First-principles data

With PET-OMat-S (machine-learned potential), we obtain for Co₂LaMgP₂ in P3̄m1, #164 a Hill-averaged shear modulus G_H of 63.62 GPa, a VRH Young's modulus of 160.5 GPa, an elastic tensor component C11 of 202.5 GPa, an elastic tensor component C12 of 80.09 GPa, an elastic tensor component C13 of 61.14 GPa and an elastic tensor component C33 of 200.8 GPa.
With PET-OMat-S (machine-learned potential), we obtain for As₂C₂Nb₃Ta in P3m1, #156 (constrained to the TaNb₃C₂P₂ lattice) (remark: without LO-TO splitting) a highest phonon wavenumber at q = 0 (without LO–TO splitting) of 645 cm-1.
Calculations on In₄PSb₃ in Cm, #8 (ε_[001] = +1%, uniaxial) with SevenNet-l3i5 (machine-learned potential) yield an elastic strain energy of 0.454 meV atom⁻¹ and a σ (uniaxial, tension positive) of 0.440 GPa.
Calculations on NbNi₄ in I4/m, #87 with DFT-PBEsol yield a bulk elastic modulus of 231 GPa.
Calculations on As₂Cu₂MgSr in P3̄m1, #164 with DFT-HSE06 yield a heat of formation of -0.7 eV/atom.
With PET-OMat-S (machine-learned potential), we obtain for dipotassium diselenide in P6₃/mmc, #194 (constrained to the KTe lattice) (remark: without LO-TO splitting) a highest phonon wavenumber at q = 0 (without LO–TO splitting) of 242 cm-1.
With DFT-r2SCAN, we obtain for Al₄N₃P in P4̄3m, #215 (+1.5% biaxial strain parallel to (001)) a lowest optical phonon frequency at Γ (imaginary shown as negative) of 250.6 cm-1, a lattice thermal conductivity at 300 K, averaged over x, y and z of 63.31 W/m·K, an in-plane (⊥ c) lattice thermal conductivity at 300 K of 64.33 W/m·K, a lattice thermal conductivity parallel to c (300 K) of 61.28 W/m·K and a mean κ_lat of the monoisotopic crystal at T = 300 K of 63.32 W/m·K.
With DFT-r2SCAN, we obtain for Co₂HfSi₂ in Fmmm, #69 an a-axis lattice constant of 5.232 Å, a cell length b of 5.233 Å, a unit-cell parameter c of 9.547 Å, a mass per unit volume of 8.959 g/cm3, a mean nearest-neighbour distance of 2.347 Å and an average distance from Hf to its 16 nearest neighbors of 2.941 Å.
With DFT-PBEsol, we obtain for CdMg₄S₆Zn in P2/m, #10 a static dielectric constant κ of 25.
With DFT-HSE06, we obtain for Hg₃MgS₂Te₂ in Pm, #6 (+0.8% biaxial strain parallel to (001)) a theoretical bandgap of 0.5 eV.
Calculations on rubidium cadmium trichloride in P6₃/mmc, #194 (-1.5% biaxial strain parallel to (101̄0)) with DFT-HSE06 yield a theoretical min. direct gap of 4.906 eV, an elastic strain energy of 1.400 meV atom⁻¹ and a half-trace of the in-plane stress tensor (compression negative) of -0.515 GPa.
Calculations on CN₄Sn₂ in Aea2, #41 (ε_[001] = -1.2%, uniaxial) with MACE-MPA-0 (machine-learned potential) yield a σ (uniaxial, tension positive) of -1.069 GPa.
With HSEsol, we obtain for NaLiCuPS4 in I-4 (remark: doubtful) a hole effective mass (harmonic mean over directions) of 1.482 m0.
Calculations on AgBa₂Fe in R3m, #160 (constrained to the Ba₂FeLi lattice) with DFT-HSE06 yield a total magnetic moment per atom of 0.0 μ_B/atom.
With PBEsol+U, we obtain for zinc monoselenide (ε_[111] = +1.5%, uniaxial) an atomic volume of 23 Å³ per atom. Experimentally, unstrained ZnSe (F-43m) has a volume of 22.55 Å³/atom (diffraction).
With DFT-r2SCAN, we obtain for Al₂BiGa₃P₄ in R3m, #160 an atomic volume of 22 Å³ per atom.
Calculations on Ba₄PoTe₃ in Pm3̄m, #221 (+1.6% biaxial strain parallel to (001)) with DFT-r2SCAN yield a mass per unit volume of 5.153 g/cm3, a mean nearest-neighbour distance of 3.534 Å, a smallest first-neighbour distance of barium of 3.534 Å, a longest Ba bond length in the first coordination shell of 3.606 Å and an ε_zz (z normal to the (001) plane) of -0.412 %.
Calculations on B₄P₃Sb in Amm2, #38 with DFT-r2SCAN yield a heat of formation of -0.2 eV/atom.
With WC, we obtain for Ba₂CsF₅ in I4/mmm, #139 a theoretical bandgap of 5.8 eV.
With DFT-HSE06, we obtain for HfOsIrAl in F-43m a theoretical bandgap of 1.1 eV.
Calculations on Ga₅P₂Sb₃ in I4̄m2, #119 (constrained to the Al₅P₂Sb₃ lattice) with optB86b-vdW yield a theoretical bandgap of 0.0 eV. When GaP0.40Sb0.60 (alloy, zinc blende, F-43m) is measured, the band gap is 1.04 eV (film, 300 K, spectroscopic ellipsometry).
With optPBE-vdW, we obtain for As₃Nb₃P₂SbTa₃ in C2, #5 a formation energy referenced to the Imm2 phases of TaNbAsP and TaNbAsSb of 41.89 meV atom⁻¹.
Calculations on Ruddlesden-Popper Fe₂O₆Sr₃ (strained +1.5% in shear between [001] and [110]) with HISS (remark: not the ground state) yield a largest local magnetic moment (spin contribution) of 4.069 μ_B.
With DFT-PBEsol, we obtain for NaRbSe in P4/nmm, #129 a heat of formation of -1.1 eV/atom.